DFT results

An isolated sheet of tungsten(IV) sulfide (biaxially strained in plane by -0.75%) was studied in r²SCAN (remark: without LO-TO splitting), where its highest Γ-point phonon frequency equals 440 cm⁻¹.
Within rigid-ion Morse (force field), cubic strontium titanium oxide (ε_[001] = -1%, uniaxial) (remark: without LO-TO splitting) is found to have a highest Γ-point phonon frequency of 703 cm⁻¹. In experiments on unstrained SrTiO3 (cubic perovskite, Pm-3m), the highest zone-centre phonon is 546 cm⁻¹ (earlier experimental reports).
WReTe4 in P21/m was studied in r²SCAN, where its calculated band gap equals 0.00 eV.
Within PBEsol, AlCu<sub>2</sub>GaO<sub>4</sub> in P-3m1, No. 164 (pressure: 3 GPa) is found to have a cell volume per atom of 10.3 Å³/atom.
Within PBE, lanthanum yttriate in P3m1, No. 156 is found to have an E<sub>form</sub> of -3.39 eV per atom.
BaSrTi2O6 in P4mm (+2% biaxial strain in the (110) plane) was studied in PBE, where its calculated band gap equals 1.79 eV. Measurements on Ba0.5Sr0.5TiO3 (alloy, Pm-3m) find an optical gap of 3.2 eV (film, spin-coated at 8000 rpm on Si, annealed at 850 C, Tauc plot from reflectance).
AlInMgO<sub>4</sub> in R3m, No. 160 was studied in PBEsol, where its cell volume per atom equals 11.2 Å³/atom.
Within PBE, Sr2RhO4 in I4/mmm (at 3 GPa) is found to have an a-axis length of 3.898 angstrom, a lattice parameter c of 12.64 angstrom, a volumetric mass density of 5.915 g/cm3, an average nearest-neighbor distance ⟨d<sub>NN</sub>⟩ of 2.115 angstrom, a min. Rh–1NN distance of 1.949 angstrom and a distance from Rh to its farthest first-shell neighbor of 2.058 angstrom. Experiment gives Sr2RhO4 (K2NiF4 type, I4/mmm) at ambient pressure a = 3.85, c = 12.9 Å (sample not phase-pure, X-ray diffraction).
Within PBE+U, MnHg2VF10 in P21/c is found to have a cell volume per atom of 15.5 Å³/atom.
4H-carborundum in P6<sub>3</sub>mc, No. 186 was studied in PBE (remark: doubtful: it includes the strain energy of another functional's geometry), where its relative energy vs. the P3m1 polymorph equals -0.38 meV atom⁻¹.
Within PET-OMat-S (machine-learned potential), Bi<sub>3</sub>N<sub>8</sub>V<sub>3</sub> in Pm, No. 6 (remark: without LO-TO splitting) is found to have a highest Γ-point phonon frequency of 910 cm⁻¹.
Ir<sub>3</sub>Ru<sub>4</sub> in P3m1, No. 156 (ε_[11-20] = +1.5%, uniaxial) was studied in CHGNet 0.3.0 (machine-learned potential), where its cell volume per atom equals 14.2 Å³/atom.
orthorhombic magnesium silicon nitride (+2.4% [010] uniaxial strain, lateral dimensions fixed) was studied in PBE+D3, where its calculated minimum direct band gap equals 4.407 eV. Measurements on MgSiN2 (Pna21) find a smallest direct gap of 6.35 eV (film, optical transmittance).
Ge<sub>2</sub>S<sub>5</sub>Sc<sub>2</sub> in P-3m1, No. 164 was studied in vdW-DF-cx (remark: doubtful: it includes the strain energy of another functional's geometry), where its E<sub>form</sub> equals -1.37 eV per atom.
anti-K2NiF4-type Ba<sub>4</sub>OSb<sub>2</sub> was studied in HSE06@PBE, where its calculated minimum direct band gap equals 1.215 eV.
Ag5CuSn2 in Pmm2 was studied in MACE-MPA-0 (machine-learned potential), where its arithmetic mean of the Voigt and Reuss shear moduli equals 17.92 GPa, its Young's modulus (Voigt–Reuss–Hill average) equals 49.44 GPa, its Poisson's ratio (Hill) equals 0.379, its speed of sound (longitudinal, polycrystalline) equals 3.136 km s⁻¹, its transverse elastic wave velocity in the polycrystal equals 1.384 km s⁻¹ and its elastic Debye temperature θ<sub>D</sub> equals 175.4 K.
In3SbAs2 in P3m1 was studied in LAK, where its cell volume per atom equals 32.4 Å³/atom.
Within PW91, HfPtSi<sub>2</sub> in Pmn2<sub>1</sub>, No. 31 (biaxially strained by -1.2% in the (001) plane) is found to have a calculated band gap of 0.00 eV.
Within MACE-MPA-0 (machine-learned potential), SbO2 in I41/amd is found to have a cell volume per atom of 15.7 Å³/atom. In experiments on SbO2 (Pna21), the volume is 12.90 Å³/atom (diffraction).
Within rev-vdW-DF2, germanium(II) telluride in Cmcm, No. 63 is found to have a cell volume per atom of 27.8 Å³/atom. As measured, GeTe (Fm-3m) has a volume of 27.27 Å³/atom (diffraction).
In2GaP3 in P3m1 (+1% biaxial strain in the (0001) plane) was studied in PBEsol, where its strain perpendicular to the (0001) plane equals -0.551 %.
Within r²SCAN+rVV10, Ca<sub>2</sub>OS in P4/mmm, No. 123 is found to have an electron effective mass of 0.41 mₑ.
Within PBE, GeO<sub>4</sub>Si in P321, No. 150 is found to have an electron effective mass of 0.57 mₑ.
MgMn<sub>2</sub>Se<sub>4</sub> in Fd-3m, No. 227 was studied in LDA (VWN), where its magnetic moment per atom equals 0.64 μ_B/atom.